With PBEsol, we obtain for LiZn2ScSe4 (lithium zinc scandium selenide) (I-42m) (at 1 GPa) (remark: without LO-TO splitting) a highest Γ-point phonon frequency of 374 cm⁻¹.

Calculations on Ba3MgCd2O6 (C2) with r²SCAN yield a formation enthalpy of -2.26 eV/atom.

Calculations on Cu2InCoSe4 (copper indium cobalt selenide) (I-42m) with r2SCAN+rVV10 yield a magnetization M of 0.28 Bohr magnetons per atom.

Calculations on Zn2GeO4 (Cmmm) (at the lattice parameters of Zn2SnO4) with HSE06 yield a mean nearest-neighbour distance of 1.946 Å and an average distance from the Ge site to its 6 nearest neighbors of 2.009 Å.

Calculations on Ge5C (I-4m2) with optB88-vdW yield a theoretical Eg of 0.00 eV.

Calculations on Zn2InNO2 (Cmc21) with HSE06 yield a volume per atom of 13.1 Å³ per atom.

Calculations on Y4In2O9 (yttrium indium oxide) (Cm) with r²SCAN (remark: doubtful) yield a hole effective mass (harmonic mean over directions) of 2.155 mₑ.

Calculations on NaTaOCl4 (C2) with MACE-MPA-0+D3(BJ) (machine-learned potential) yield a lowest ω_opt(Γ) (< 0 if imaginary) of -60.02 cm⁻¹.

Calculations on InAl2GaN2Sb2 (Pm) with PBEsol (remark: without LO-TO splitting) yield a highest Γ-point phonon frequency of 733 cm⁻¹.

With r²SCAN, we obtain for intermetallic Zr2Fe (Cmcm) (remark: doubtful) a formation enthalpy of 0.01 eV/atom.

With r²SCAN, we obtain for Zr4V3CrGe4 (zirconium vanadium chromium germanide) (C2/m) (at 10 GPa) a lattice parameter along the a axis of 5.171 Å, a unit cell dimension b of 14.16 Å, a cell length c of 5.171 Å, a ρ_calc of 7.548 g/cm^3, a mean nearest-neighbour distance of 2.593 Å and a d_min(Ge–first shell) of 2.548 Å.

Calculations on Ga2Al3N5 (gallium aluminum nitride) (I4/mmm) with HSE06+BSE yield a lowest direct exciton binding energy of 0.310 eV, an E_opt (first bright exciton) of 3.986 eV and a 589 nm refractive index with excitonic contributions included of 2.378.

With PBEsol, we obtain for In6N2P3As (P3m1) a lowest ω_opt(Γ) (< 0 if imaginary) of 29.67 cm⁻¹.

With HSE06, we obtain for In (P6_3/mmc) (P63/mmc starting geometry) a theoretical Eg of 0.00 eV. Experiment gives In (I4/mmm) a band gap of 0 eV (a metal, no gap).

Calculations on Rb2SeCl4IBr (I4mm) (+2.4% biaxial (110) strain at constant perpendicular cell length) with PBEsol+D3(BJ) yield a theoretical minimum vertical band gap of 1.862 eV.

With HISS, we obtain for intermetallic TaRh2 (Cmcm) (biaxially strained by -2.4% in the (010) plane) a density of states N(E) averaged over approximately EF ± 0.2 eV of 0.422 states/eV per atom, a strain energy Es of 25.18 meV atom⁻¹ and a direction-averaged in-plane stress σip (positive for tension) of -11.22 GPa.

With r²SCAN, we obtain for MgCr2O5 (magnesium chromium oxide) (Cmcm) a density of states N(E) averaged over approximately EF ± 0.4 eV of 0.265 states/eV per atom, a spin polarization near EF of 100 % and a highest spin moment of any atom of 1.686 Bohr magnetons.

With PBEsol, we obtain for Cd3MgO4 (cadmium magnesium oxide) (Pmmm) a density of states N(E) averaged over approximately EF ± 0.2 eV of 0.083 states/eV per atom.

With r²SCAN, we obtain for InGaS2 (Pmn21) (-2.4% uniaxial strain along [010]) a volume per atom of 23.3 Å³ per atom.

With LDA, we obtain for TaNb (Fd-3m) a lowest ω_opt(Γ) (< 0 if imaginary) of 149.6 cm⁻¹.

Calculations on intermetallic ZrCuAg (P4/nmm) (at the lattice parameters of ZrPdAg) with HSE06 yield a density of states N(E) averaged over approximately EF ± 0.2 eV of 0.478 states/eV per atom.

With PBEsol, we obtain for CsRbIn2Br6 (cesium rubidium indium bromide) (Cm) a polycrystalline shear modulus in the Voigt-Reuss-Hill approximation of 2.88 GPa, a Young's modulus (Voigt–Reuss–Hill average) of 7.43 GPa, a maximum zone-centre vibrational frequency of the computational cell of 226.8 cm⁻¹, a ΔE_mix vs. Imm2 CsInBr3 and Imm2 RbInBr3 of 0.616 meV atom⁻¹, a VRH Poisson's ratio of 0.291 and a vL (polycrystal) of 1.629 km/s.

With HSE06, we obtain for intermetallic MnRuNiAl (F-43m) (uniaxial strain ε = +0.75% along [001]) a density of states N(E) averaged over approximately EF ± 0.2 eV of 0.351 states/eV per atom, a spin polarization near EF of 26.18 %, a highest spin moment of any atom of 3.990 Bohr magnetons, a strain energy Es of 0.431 meV atom⁻¹ and a uniaxial stress σ (positive in tension) of 1.411 GPa.

Calculations on intermetallic SrCo2Al9 (P6/mmm) with r²SCAN yield a density of states N(E) averaged over approximately EF ± 0.4 eV of 0.165 states/eV per atom.

Calculations on monoclinic Ga2S3 (Cc) (biaxially strained by -1.2% in the (001) plane) with r²SCAN yield a lowest ω_opt(Γ) (< 0 if imaginary) of 73.64 cm⁻¹, an ε∞ (isotropic average) of 5.547 and a n_avg (long-wavelength limit, mean over directions) of 2.355. As measured, unstrained Ga2S3 (γ, F-43m) has an electronic permittivity of 5.8 (298 K, infrared reflectivity).

Calculations on Hf2TaC3 (hafnium tantalum carbide) (I4/mmm) with r2SCAN+SOC yield a density of states N(E) averaged over approximately EF ± 0.2 eV of 0.198 states/eV per atom.

Calculations on intermetallic La3Ag (P4/mmm) with PBEsol yield a volume per atom of 29.8 Å³ per atom.

Calculations on Ta3NbCN3 (Pm) with PBEsol yield a formation enthalpy of -1.09 eV/atom.

Calculations on Rb5CuO2Te (P4/mmm) with r²SCAN yield a theoretical minimum vertical band gap of 1.124 eV.

Calculations on BaSnPbO3 (Cc) with r²SCAN yield a static relative permittivity of 12.4.

Calculations on fluorite-type AuIn2 (uniaxial strain ε = -0.8% along [111]) with r2SCAN+SOC yield a volume per atom of 23.4 Å³ per atom. As measured, unstrained AuIn2 (Fm-3m) has a volume of 22.91 Å³/atom (diffraction).

With vdW-DF-cx, we obtain for CaN2Cl2 (C2/m) (biaxially strained by +0.8% in the (001) plane) a volume per atom of 25.9 Å³ per atom.